Simulation summary

Mn$_{2}$TiSb [Fm$\bar{3}$m], (110) facet, 4.2 Å thick
functional: DFT-r2SCAN
remark: doubtful
work function Φ: 3.87 eV

Ga2O3 [Pbcn], (100) surface, 3.7 Å film
functional: GW (G₀W₀@r2SCAN)
calculated minimum vertical band gap: 4.737 eV
experiment: bulk Ga2O3 (β, monoclinic, C2/m): smallest direct gap 4.76 eV

CaInO2Cl [C2/m], (100) surface, 10.8 Å film
functional: MACE-MPA-0+D3(BJ) (machine-learned potential)
surface energy per unit area: 0.85 J/m^2

Al$_{3}$In$_{2}$P$_{4}$Sb [R3m], (11$\bar{2}$0) facet, 8.2 Å thick
functional: DFT-PBEsol
ionisation energy: 5.18 eV

In4AlGa3N2As6 [Cm]
functional: PET-OMat-S (machine-learned potential)
atomic volume: 22.7 A^3/atom

Cu2CdGeTe4 [I-42m], Mn substituting for Cd, 1 in 5
functional: DFT-HSE06
cell length a: 6.191 Å
c-axis length: 12.02 Å
⟨d⟩ from the doped site to its 4 NNs: 2.781 Å
change in cell volume per atom: -0.345 %

Mg2SSe [Pmn21]
functional: DFT-HSE06
calculated energy band gap: 3.74 eV

Fe$_{4}$LuGe$_{2}$ [P4$_{2}$/mnm]
functional: PBEsol+DMFT
largest paramagnetic-state d-shell local moment at long times: 0.795 μB
largest unscreened (instantaneous) d-shell local moment: 1.931 μB
quasiparticle mass enhancement factor m*/m$_{b}$: 2.086

Hg$_{3}$Cd$_{3}$SeTe$_{5}$ [P3m1], neutral Hg self-interstitial, pure-element reservoirs, 36-atom supercell
functional: PBEsol+D3(BJ)
remark: doubtful: it includes the strain energy of another functional's geometry
formation energy E$_{f}$: 0.46 eV

Sn$_{2}$In$_{5}$ [C2/m]
functional: DFT-HSE06
remark: doubtful
N(E) within ~0.2 eV of E$_{F}$: 0.393 states/eV per atom

ordered In$_{0.5}$Al$_{0.5}$P [Aem2], neutral Al self-interstitial, calculated in a cell of 32 atoms
functional: DFT-r2SCAN
calculated largest eigenvalue gap in the neighborhood of the Fermi level: 0.906 eV
calculated occupied-unoccupied gap: 0.000 eV
experiment: In0.5Al0.5P (alloy, F-43m): smallest direct gap 2.69 eV (film, 5 K)

BaRh3Ge2 [P6/mmm], Y substituting for Ba, 1 in 6
functional: vdW-DF3-opt1
remark: doubtful: it includes the strain energy of another functional's geometry
energy of substitution: -0.49 eV

Pd2Ge [I4/mmm], (101) surface, 13.3 Å film
functional: sX-LDA
calculated energy band gap: 0.00 eV

Rh$_{2}$LaP$_{2}$ [P4/nmm]
functional: vdW-DF3-opt2
calculated energy band gap: 0.00 eV

Sb$_{2}$Se$_{2}$Te [R3m], Re substituting for Sb (next to 6 Se), doped with 12.5% rhenium
functional: DD-RSH-CAM
remark: doubtful: the moment doesn't fit the electron count, so bands are partly filled on this k-mesh
calculated occupied-unoccupied gap: 0.000 eV
total spin magnetic moment of the cell: 0.996 μB
max. atomic spin moment m$_{s}$: 0.761 μB

Al$_{8}$Mn$_{5}$ [R3m], Co substituting for Al (next to 8 Al and 4 Mn), 1 out of 16
functional: DFT-r2SCAN
remark: doubtful: the cell isn't fully relaxed
energy of substitution: -0.50 eV

CuMgAs [Pnma], neutral Mg monovacancy (8-fold site), pure-element reservoirs, 48-atom supercell
functional: r2SCAN+D3(BJ)
remark: doubtful
formation energy E$_{f}$: 1.22 eV

CsBr, (10-10) film, about 13 Å thick
functional: HSEsol
CBM depth below vacuum: 0.67 eV

TlAt (thallium astatide) [Fm$\bar{3}$m]
functional: DFT-r2SCAN
atomic volume: 45.9 A^3/atom

Cu$_{2}$Mg [P6$_{3}$/mmc], Mn substituting for Mg, 1 out of 12
functional: SevenNet-l3i5 (machine-learned potential)
energy of substitution: 0.92 eV

RuSr$_{2}$H$_{6}$ [Fm$\bar{3}$m], (110) facet, 10.6 Å thick
functional: HISS+SOC
ionisation energy: 5.10 eV

Au$_{2}$RhSc$_{3}$ [P4/mmm]
functional: r2SCAN+SOC
atomic volume: 18.4 A^3/atom

SrNi2In2, (001) film, about 10 Å thick (on the ordered crystal's own axes), with Tl for the outermost In
functional: HISS+SOC
work function Φ: 4.08 eV

ZnRu$_{5}$Nb$_{4}$ [P4/mmm], neutral Nb on the Ru site (next to 8 Nb and 6 Ru), calculated in a cell of 40 atoms
functional: optB86b-vdW
N(E) within ~0.4 eV of E$_{F}$: 0.877 states/eV per atom

RhBa$_{2}$ [P4$_{2}$/mnm]
functional: MS-PBEl
remark: doubtful: it includes the strain energy of another functional's geometry
formation energy per atom: -0.07 eV per atom

Hg6S5Te [C2], Cl substituting for S (site 3 of 3), 1 in 15
functional: rev-vdW-DF2
remark: doubtful: two programs disagree under rev-vdW-DF2
calculated occupied-unoccupied gap: 0.000 eV

WMo2Se4Te2 [Cm]
functional: r2SCAN+D3(BJ)
atomic volume: 22.2 A^3/atom

Co$_{4}$ScSb$_{2}$ [P4$_{2}$/mnm], (100) facet, 10.9 Å thick
functional: BEEF-vdW
calculated energy band gap: 0.00 eV

Mn$_{2}$TaS$_{6}$ [C2/m]
functional: DFT-HSE06
calculated energy band gap: 0.00 eV

γ-pentaniobium trisilicide, Re substituting for Si, 1 out of 12
functional: N12
N(E) within ~0.4 eV of E$_{F}$: 0.737 states/eV per atom

Sc$_{8}$CN$_{3}$S$_{3}$ [R$\bar{3}$m]
functional: AM05
N(E) within ~0.4 eV of E$_{F}$: 0.366 states/eV per atom

CuFeO [P4/nmm]
functional: DFT-HSE06
remark: not the ground state
calculated energy band gap: 0.00 eV